OFR2 run on Cu3BiO4 (I-42m) finished: density of states within about 0.2 eV of the Fermi level = 0.583 states/eV per atom, spin polarisation near the Fermi level = -44.31 %, largest spin moment on one atom = 0.272 μB
PBEsol+DMFT run on CuAlF6 (P-3), -1.6% biaxial strain in the (0001) plane finished: largest lasting moment of a d shell in the paramagnet = 1.804 μB, largest instantaneous moment of a d shell = 1.850 μB
CAM-B3LYP run on MgIn2SnAs4 (C2) (remark: doubtful: it includes the strain energy of another functional's geometry) finished: energy relative to the I-42m order = 5.961 meV/atom
r2SCAN meta-GGA run on MnFe3PtNi3 (P-4m2) finished: magnetic moment = 0.05 μB/atom
r2SCAN+rVV10 run on cubic CaVO3 (Pm-3m), fixed SrVO3 cell finished: density of states within about 0.2 eV of the Fermi level = 0.296 states/eV per atom, spin polarisation near the Fermi level = 92.79 %, largest spin moment on one atom = 0.876 μB
DFT (PBEsol) run on NbW5Mo2 (P4_2/mmc) finished: volume = 15.8 Å³/atom
DFT (PBEsol) run on RbRuO3 (P2_1/c) (remark: not the ground state) finished: density = 3.724 g/cm³, mean distance to the nearest neighbour = 1.997 Å, lattice constant a = 7.273 Å, lattice constant b = 5.484 Å, lattice constant c = 11.76 Å, β of the conventional cell = 116.8 °
r2SCAN meta-GGA run on L12 Pd3Sn, -3% isotropic strain within the (111) plane finished: energy relative to the unstrained cell = 29.71 meV/atom, mean in-plane stress, positive in tension = -10.68 GPa
HSE06 hybrid DFT run on CsBiSSe (R3m), under biaxial strain of +1.6% in the (0001) plane, other dimensions fixed finished: calculated band gap = 1.61 eV
DFT (PBEsol) run on Sc4N2Te3 (Pnma), uniaxially strained by -1.5% along [100] finished: energy relative to the unstrained cell = 1.271 meV/atom, uniaxial stress, positive in tension = -1.232 GPa
MACE-MPA-0 (machine-learned potential) run on HfOs4Zn2Ge (P4/mmm) finished: shear modulus (Hill average) = 98.49 GPa, Young's modulus (Hill average) = 260.6 GPa, elastic constant C11 = 368.5 GPa, elastic constant C12 = 150.7 GPa, elastic constant C13 = 196.2 GPa, elastic constant C33 = 396.7 GPa
DFT-LDA run on AgSbSn (R-3m) finished: volume = 24.5 Å³/atom
rVV10 run on C6H9N3S2 (P2_1), -1.2% isotropic strain within the (001) plane finished: energy relative to the unstrained cell = 0.175 meV/atom, mean in-plane stress, positive in tension = -0.216 GPa
optB88-vdW run on TiAgAl (P6_3/mmc) finished: volume = 16.6 Å³/atom
r2SCAN meta-GGA run on SnSb3 (R-3m), +2% uniaxial strain along [11-20], other dimensions held finished: density of states within about 0.2 eV of the Fermi level = 0.294 states/eV per atom, energy relative to the unstrained cell = 3.048 meV/atom, uniaxial stress, positive in tension = 1.585 GPa
DFT (PBEsol) run on NaCl-type LuBi, uniaxially strained by -1% along [001] finished: density = 11.15 g/cm³, mean distance to the nearest neighbour = 3.036 Å, shortest distance from Lu to its first shell of neighbours = 3.036 Å, longest distance from Lu to its first shell of neighbours = 3.069 Å, mean transverse strain = 0.096 %
r2SCAN+rVV10 run on pyrite-type MnTe2 finished: formation energy = -0.38 eV/atom [measured: formation enthalpy = -125.6 kJ/mol]
SOGGA run on ordered Ta0.5Nb0.5Co2 (P-3m1), P-3m1-ordered, unlike-pair fraction 62% finished: magnetic moment = 0.41 μB/atom
r2SCAN+SOC run on CuSnBi (R-3m) (remark: doubtful) finished: density of states within about 0.2 eV of the Fermi level = 0.429 states/eV per atom
B3LYP run on Zn2GeO4 (R-3), -3% uniaxial strain along [0001] (remark: without LO-TO splitting) finished: highest zone-center phonon = 798 cm-1 [measured: unstrained Zn2GeO4 (R-3): highest zone-centre phonon = 802 cm⁻¹ (micro-Raman)]
DFT (PBEsol) run on Co2Cu5Ni5 (C2/m) finished: formation energy = 0.07 eV/atom
DFT (PBEsol) run on Sr4Ni3Sb (Pmm2) finished: elastic Debye temperature = 214.8 K
DFT (PBEsol) run on LaIn2 (Cmmm) finished: formation energy = -0.55 eV/atom
r2SCAN meta-GGA run on ZrHf2S (Cmcm) finished: elastic Debye temperature = 305.5 K
MS-PBEl run on Cu2ZnSiSe4 (Pmn2_1), P = 2 GPa finished: median energy of the optical transitions = 4.971 eV
BEEF-vdW run on Ni7Cu2 (C2/m) finished: density of states within about 0.2 eV of the Fermi level = 1.486 states/eV per atom, spin polarisation near the Fermi level = -74.43 %, largest spin moment on one atom = 0.548 μB
AM05 run on LaPdMnGe2 (I-4m2), parallel (FM) spin order finished: density of states within about 0.4 eV of the Fermi level = 0.564 states/eV per atom, spin polarisation near the Fermi level = -4.26 %, largest spin moment on one atom = 3.521 μB
rSCAN run on InSbF6 (R-3) (remark: doubtful: it includes the strain energy of another functional's geometry) finished: formation energy = -2.44 eV/atom
r2SCAN meta-GGA run on MnAl2TiO6 (R3) (remark: not the ground state) finished: bulk modulus = 216 GPa
PBEsol+D3 run on C2H6N10S2 (P-1) finished: calculated smallest direct gap = 1.939 eV
MACE-MPA-0 (machine-learned potential) run on Mg3N2 (P-3m1), +1.5% biaxial strain in the (11-20) plane finished: energy relative to the unstrained cell = 3.285 meV/atom, mean in-plane stress, positive in tension = 2.976 GPa
optB86b-vdW+SOC run on Cu3Au-type PtNi3 finished: density of states within about 0.2 eV of the Fermi level = 1.713 states/eV per atom, largest spin moment on one atom = 0.621 μB, largest orbital moment on one atom, in size = 0.096 μB